DFT results

1. CsCl (Pm-3m), (110) surface, 16.8 Å film: LDA IP 5.68 eV [experiment: CsCl (Pm-3m): ionisation energy 7.71 eV (photoelectric threshold)]
2. Ga1 In1 S3 (R3c), (11-20) facet, thickness t = 9.5 Å: PBEsol+D3(BJ) IP 6.26 eV
3. Bi1 S3 Sb3 Te3 (Cm), free-standing 2D crystal, layer count 2: LDA cleavage energy 0.41 J/m2
4. delta-tungsten mononitride (P-6m2): PBEsol V/N 10.1 Å³/atom [experiment: volume 10.23 Å³/atom (diffraction)]
5. layered hexagonal AlN (P63/mmc), (11-20) surface, 6.6 Å film: LDA (remark: doubtful: it includes the strain energy of another functional's geometry) γ_surf 2.36 J/m2
6. Ge1 S2 Se2 Sn1 (C2/m), free-standing 2D crystal, layer count 1: PET-MAD-S 1.6+D3(BJ) (machine-learned potential) cleavage energy 0.32 J/m2
7. Pb2HfTiO6 (P4mm), neutral O vacancy (next to 1 Hf), 30-atom cell, from the pure elements: r2SCAN+rVV10 E_form 5.72 eV
8. Sb2Ge3O9, Al substituting for Ge in a sheet, 1 in 6: r2SCAN cell parameter a 7.360 Å, lattice parameter b 7.263 Å, distance between the outermost atomic planes 4.791 Å, avg. dopant–NN distance (4 neighbors) 1.747 Å, relative variation of the area per atom 2.176 %
9. KLuS2 (potassium lutetium sulfide) (R-3m), (11-20) facet, thickness t = 8.0 Å: PBE CBM depth below vacuum 2.09 eV
10. O4 Sn1 Zr1 (I41/amd): LAK calculated minimum direct energy gap 3.260 eV
11. orthorhombic iridium monosilicide, (100) facet, thickness t = 16.7 Å: PBE work function Φ 4.95 eV [experiment: IrSi (Pnma): work function 5.08 eV (photoemission in UHV)]
12. 6H-SiC (P63mc), neutral Si-on-C antisite (site 1 of 3), 48-atom cell, C-rich: WC (remark: doubtful: it includes the strain energy of another functional's geometry) E_form 5.39 eV
13. In2AlGaN4 (Pm): LDA V/N 12.9 Å³/atom
14. cinnabar-type cadmium telluride, (10-10) facet, thickness t = 17.0 Å: r2SCAN CBM depth below vacuum 3.89 eV [experiment: CdTe (zinc blende, F-43m): electron affinity 4.28 eV (300 K)]
15. Sn2GeSi (P3m1), neutral Sn vacancy (next to 1 Ge and 3 Sn), 32-atom cell, from the pure elements: MACE-MPA-0 (machine-learned potential) E_form 0.38 eV
16. S1 Sb2 Se1 Te1 (R3m), free-standing 2D crystal, layer count 1: HSE03 (remark: doubtful) CBM depth below vacuum 4.53 eV
17. BiSc3Se2S4, sheet: revTPSS (remark: doubtful) CBM depth below vacuum 4.97 eV
18. In2 N1 P1 (P-4m2): r2SCAN+D4 V/N 20.1 Å³/atom
19. CsRbNiF6 (F-43m), Ba substituting for Rb, 1 in 4: PBE (remark: doubtful: it includes the strain energy of another functional's geometry) substitutional energy -3.73 eV
20. SrF2 (strontium fluoride) (Pnma), (001) facet, thickness t = 14.8 Å: revPBE (remark: doubtful: it includes the strain energy of another functional's geometry) γ_surf 0.38 J/m2 [experiment: SrF2 (fluorite, Fm-3m): surface energy 0.356 J/m² (controlled cleavage)]
21. C2 Ni1 Y1 (Amm2), (010) facet, thickness t = 9.0 Å: r2SCAN density of states N(E) averaged over approximately EF ± 0.2 eV 0.402 states/eV per atom
22. Al2 N1 P1 (R-3m), S substitutional on P (S_P), 1 out of 7: SCAN density of states N(E) averaged over approximately EF ± 0.4 eV 0.156 states/eV per atom
23. ordered AlP0.6As0.4 (Cm), neutral P vacancy defect (Vac_P) (site 3 of 3), calculated in a cell of 30 atoms: WC (remark: doubtful) total magnetization of the cell 0.332 μB, largest atomic spin magnetic moment 0.074 μB
24. ordered Sc0.5Al0.5N (C2/m), (010) facet, thickness t = 4.5 Å: PBE IP 3.77 eV